DFT results

According to hybrid DFT (HSE06), tetragonal W3LaSrNaO12 (#82) has an average volume per atom of 14.4 Å³/atom.
At the HSEsol level, rhombohedral MgSi4C4O (#160) shows an average volume per atom of 10.1 Å³/atom.
According to DFT (r2SCAN), monoclinic Ca3Ba2Si2N6 (#15) has an average volume per atom of 16.2 Å³/atom.
At the r2SCAN+U level, hexagonal barium zinc nickel oxide Ba2ZnNiO5 (#189) shows an average volume per atom of 14.8 Å³/atom.
At the DFT (r2SCAN) level, LuNiGa4 (Cmcm) shows an average volume per atom of 16.3 Å³/atom.
According to r2SCAN+rVV10, orthorhombic InTeI (#31) has an average volume per atom of 39.1 Å³/atom. As measured, InTeI (P21/c) has a volume of 38.96 Å³/atom (diffraction).
According to DFT (r2SCAN), orthorhombic ScAu2Al intermetallic (#63) has an average volume per atom of 18.2 Å³/atom.
At the DFT (r2SCAN) level, Zr2N2Te (C2/c) shows an average volume per atom of 19.1 Å³/atom.
At the r2SCAN+rVV10 level, rhombohedral W14Ta14O76Te (#146) shows an average volume per atom of 15.7 Å³/atom.
According to r2SCAN0, orthorhombic Mg8TeO32S7 (#35) has an average volume per atom of 11.1 Å³/atom.
At the DFT (r2SCAN) level, orthorhombic Rh2GeAs (#31) shows an average volume per atom of 15.3 Å³/atom.
At the r2SCANh level, BiTa7V7ReO40 (Cm) shows an average volume per atom of 16.2 Å³/atom.
According to r2SCAN0, PtSi15O32 (C2/m) has an average volume per atom of 7.8 Å³/atom.
According to DFT (r2SCAN), trigonal ScNi3Al2 intermetallic (#164) has an average volume per atom of 13.0 Å³/atom.
At the DFT (r2SCAN) level, monoclinic potassium tantalum vanadium oxide K6Ta5V5O28 (#8) shows an average volume per atom of 13.8 Å³/atom.
According to r2SCAN+rVV10, monoclinic Pd2Te3S (#4) has an average volume per atom of 25.0 Å³/atom.